Computed values

NaLi2MoF6 (R3, no. 146) / r2SCAN / ΔHf -2.9 eV per atom
MgMnGe (F-43m, no. 216) / r2SCAN / site magnetic moment (max.) 4.13 Bohr magnetons / net magnetization 0.00 T / FM stabilisation energy against the most favourable competing order -128 meV per magnetic atom; vs lab value: MgMnGe (P4/nmm): ordered moment = 2.9 μB (powder, for Mn, 2 K, neutron diffraction)
Pd3Br2Cl4 (C2/m, no. 12) / r2SCAN+rVV10 / atomic volume 24 Å³/atom
BaNiTiSeS2 (Cmcm) / r2SCAN / calculated band gap 0.0 eV
BaZn2Sb2 (I4/mmm) / r2SCAN / magnetization M 0.0 μ_B/atom
C8H8S3 (P1) / r2SCAN+D4 / magnetization M 0.0 μ_B/atom
MnF4 (Cmce, no. 64) / r2SCAN+U / calculated minimum direct energy gap 1.61 eV
EuYN2 (P4/nmm) / r2SCAN / site magnetic moment (max.) 6.20 Bohr magnetons / net magnetization 1.14 T / absolute DOS spin polarization at EF 100 % / FM stabilisation energy against the most favourable competing order 5 meV per magnetic atom
Li4Os2O7 (P-1) / r2SCAN / ΔHf -1.7 eV per atom
Ba6ZnN3 (P6_3/m, no. 176) / r2SCAN / calculated density 4.64 g cm⁻³ / E_compound − E_competing phases 77 meV atom⁻¹ / cohesive energy of the solid 3.28 eV per atom / Fermi-level density of states 0.39 per eV per atom
K2PdICl4 (P2_1/c, no. 14) / HSEsol / calculated band gap 1.7 eV
La3NiO6 (C2/m, no. 12) / r2SCAN+U / site magnetic moment (max.) 0.98 Bohr magnetons / net magnetization 0.00 T / FM stabilisation energy against the most favourable competing order -1 meV per magnetic atom
LiAgF4 (I4/mcm) / r2SCAN / atomic volume 12 Å³/atom
K2Na2O(O2) (P-6m2, no. 187) / r2SCAN / atomic volume 16 Å³/atom
CaReN3 (C2/c, no. 15) / HSE06 / calculated band gap 2.8 eV
LaVO4 (I4_1/a, no. 88) / PBE / ΔHf -3.0 eV per atom